DFT results

Compound & Space group & Functional & Atomic volume [Å3/atom] & experimental value \\
\hline
Ba8In8O19 (barium indium oxide) & No. 8 & r2SCANh & 17.2 & - \\
Zn5Se4S & No. 44 & r2SCAN+rVV10 & 21.8 & - \\
monoclinic magnesium pyroborate & - & DFT (r2SCAN) & 9.5 & volume 9.51 Å³/atom (293 K, diffraction) \\
TlFeF3 & Cmmm & r2SCAN+U & 14.6 & - \\
Ba3AsP2 & No. 189 & r2SCAN+rVV10 & 34.0 & - \\
magnesium tantalate & No. 136 & HSEsol & 11.2 & volume 11.38 Å³/atom (diffraction) \\
Ti2ON & P4/mmm & DFT (r2SCAN) & 9.6 & - \\
LiTlZnSe2 (lithium thallium zinc selenide) & No. 156 & DFT (r2SCAN) & 24.0 & - \\
Ag2ZnGeTe4 & I-4 & r2SCAN+rVV10 & 30.0 & - \\
intermetallic Zr5CuSn3 & No. 193 & DFT (r2SCAN) & 21.1 & - \\
Ta3Pd2 & I4/mmm & r2SCAN+rVV10 & 16.5 & - \\
HfZrSeS5 & Pm & DFT (r2SCAN) & 22.1 & - \\
PrRuSi (praseodymium ruthenium silicide) & No. 62 & DFT (r2SCAN) & 19.1 & PrRuSi (P4/nmm): volume 20.15 Å³/atom (diffraction) \\
Ca2(O2)F2 & No. 12 & DFT (r2SCAN) & 13.1 & - \\
CaGeN & No. 164 & DFT (r2SCAN) & 18.3 & - \\
CuIn5Se4S4 & No. 5 & hybrid DFT (HSE06) & 26.8 & - \\
Sc4SbTe3 & I4/mmm & vdW-DF3-opt2 & 24.9 & - \\
AuCdIn & F-43m & DFT (r2SCAN) & 23.1 & - \\
BaPr3Ni2O8 & Amm2 & r2SCAN+U & 13.4 & - \\
mercurous fluoride & No. 139 & r2SCAN+D4 & 18.2 & volume 18.25 Å³/atom (diffraction) \\
Ti4SnSi3 (titanium tin silicide) & No. 11 & DFT (r2SCAN) & 16.1 & - \\
Sr4ZrN4 (strontium zirconium nitride) & No. 2 & r2SCAN+rVV10 & 19.5 & - \\
Co13Ir2 & P-1 & DFT (r2SCAN) & 11.5 & - \\
LiSrSb (lithium strontium antimonide) & No. 62 & DFT (r2SCAN) & 27.6 & volume 27.29 Å³/atom (diffraction) \\